{"compound": "MgCdZnO₃", "space_group": "P3m1", "system": "uniaxial [0001] strain of +3%", "method": "PBE", "theoretical Eg [eV]": 0.44}
{"compound": "Ti₄VC₂N₃", "space_group": "R3m", "method": "PET-MAD-S 1.6 (machine-learned potential)", "remark": "without LO-TO splitting", "highest Γ-point phonon frequency [cm-1]": 658}
{"compound": "rock-salt ZrN", "space_group": "Fm3̄m", "method": "LDA", "c44 [GPa]": 125.5, "νH": 0.251, "longitudinal sound speed in the polycrystalline material [km/s]": 8.188, "transverse acoustic velocity vT in polycrystalline form [km/s]": 4.724, "Debye temperature (elastic) [K]": 688.9, "measured": "C44 138 GPa (295 K, neutron scattering), Poisson's ratio 0.25, Debye temperature 515 K (B1, calorimetric, computed per mole of metal atoms, not per mole of all atoms, low-temperature specific heat)"}
{"compound": "MnRuCo₂Pt₂Ni₂", "space_group": "P4/mmm", "method": "AM05", "N(E) within ~0.4 eV of EF [states/eV per atom]": 1.194, "DOS spin polarization near EF [%]": -7.09, "maximum local spin moment [Bohr magnetons]": 3.424}
{"compound": "CdB₄Ge", "space_group": "Pmmm", "method": "PBE", "remark": "doubtful", "b [angstrom]": 3.910}
{"compound": "AlYO₃", "space_group": "P3m1", "method": "PBE", "lowest ω_opt(Γ) (< 0 if imaginary) [cm-1]": 130.3}
{"compound": "MoReS₄", "space_group": "P6̄m2", "method": "rev-vdW-DF2", "average volume per atom [Å3/atom]": 17.7}
{"compound": "SnP", "space_group": "P-3m1", "method": "PBE+D3", "N(E) within ~0.2 eV of EF [states/eV per atom]": 0.211, "Fermi velocity averaged over the Fermi surface [10⁵ m/s]": 4.884}
{"compound": "MnMgSSe", "system": "isolated sheet", "method": "HSE06", "remark": "not the ground state", "maximum local spin moment [Bohr magnetons]": 4.459}
{"compound": "CsCl-type MgAu", "method": "PBEsol", "lattice parameter along the a axis [angstrom]": 3.256, "crystal density [g cm⁻³]": 10.64, "mean nearest-neighbor separation [angstrom]": 2.820, "measured": "a = 3.266 Å (CsCl type (B2))"}
{"compound": "Ga₂AlSb₃", "space_group": "P3m1", "method": "PBE0@PBE", "theoretical Eg [eV]": 1.48}
{"compound": "Mn₃PtNi₂Sb₃", "space_group": "P3m1", "system": "-3% (0001) biaxial strain", "method": "PBE", "magnetic moment [μB/atom]": 1.33}
{"compound": "Li2TaNbO6", "space_group": "R3", "system": "+3% biaxial strain in the (0001) plane", "method": "PBE", "lattice parameter along the a axis [angstrom]": 5.345, "unit-cell edge length c [angstrom]": 13.75, "crystal density [g cm⁻³]": 5.620, "mean nearest-neighbor separation [angstrom]": 1.968, "minimum distance from Nb to its nearest neighbors [angstrom]": 1.906, "maximum first-shell bond length around niobium [angstrom]": 2.135}
{"compound": "HgF", "space_group": "P6₃mc", "method": "LDA", "remark": "doubtful: it includes the strain energy of another functional's geometry", "energy per atom referenced to the I4/mmm structure [meV atom⁻¹]": 299.1}
{"compound": "WO2", "system": "sheet", "method": "HSE06", "valence band maximum below the vacuum level [eV]": 6.98}
{"compound": "In₃ScO₆", "space_group": "R3", "method": "SevenNet-0 (machine-learned potential)", "c44 [GPa]": 56.28, "νH": 0.338, "longitudinal sound speed in the polycrystalline material [km/s]": 6.096, "transverse acoustic velocity vT in polycrystalline form [km/s]": 3.014, "Debye temperature (elastic) [K]": 428.7}
{"compound": "ZrCrN₂", "space_group": "P4/mmm", "system": "at the lattice parameters of ZrTiN₂", "method": "r2SCAN", "magnetic moment [μB/atom]": 0.79}
{"compound": "layered LiNiO₂", "space_group": "R3̄m", "system": "-1.5% (0001) biaxial strain", "method": "PW91", "remark": "doubtful: the average over energy may be far from the value at the Fermi level itself, and can even change the other way", "N(E) within ~0.2 eV of EF [states/eV per atom]": 0.601}
{"compound": "BaSi₂", "space_group": "P6/mmm", "method": "PBE+D3(BJ)", "N(E) within ~0.2 eV of EF [states/eV per atom]": 0.582, "Fermi velocity averaged over the Fermi surface [10⁵ m/s]": 5.548}
{"compound": "Ge2SbGaTe5", "space_group": "P3m1", "system": "+0.8% biaxial strain in the (0001) plane", "method": "LDA", "theoretical Eg [eV]": 0.00}
{"compound": "NaSn₂As₂", "space_group": "R3̄m", "method": "rev-vdW-DF2", "N(E) within ~0.2 eV of EF [states/eV per atom]": 0.337, "polarization-averaged intraband plasma energy [eV]": 2.798, "ωp (basal plane) [eV]": 3.090, "Drude plasma frequency for light polarized along c [eV]": 2.094, "orientationally averaged ρλ figure of merit [10⁻¹⁶ Ω m²]": 32.13, "ab-plane ρ × λ [10⁻¹⁶ Ω m²]": 27.42}
{"compound": "hexagonal GaP", "method": "PBE", "shear modulus (VRH average) [GPa]": 50.55, "VRH Young's modulus [GPa]": 124.0, "c11 [GPa]": 149.3, "c12 [GPa]": 45.85, "c13 [GPa]": 29.37, "measured": "GaP (F-43m): shear modulus 56.5 GPa, Young's modulus 140 GPa"}
{"compound": "SnGeSb₄Te₈", "space_group": "Cm", "system": "+2.4% (001) biaxial strain", "method": "PBEsol", "strain energy [meV atom⁻¹]": 8.874, "average in-plane stress (σxx + σyy)/2 (tensile > 0) [GPa]": 1.735}
{"compound": "t-Se", "system": "+1% (112̄0) biaxial strain", "method": "PBE+D3(BJ)", "average volume per atom [Å3/atom]": 24.7, "measured": "unstrained Se (P3121): volume 26.10 Å³/atom (diffraction)"}